How well do first-principles methods describe C5H3O5N3 (Pna21)?

Volume: calculated: r2SCAN+rVV10 9.87 Å³/atom | experiment: 10.66 Å³/atom (298 K, diffraction)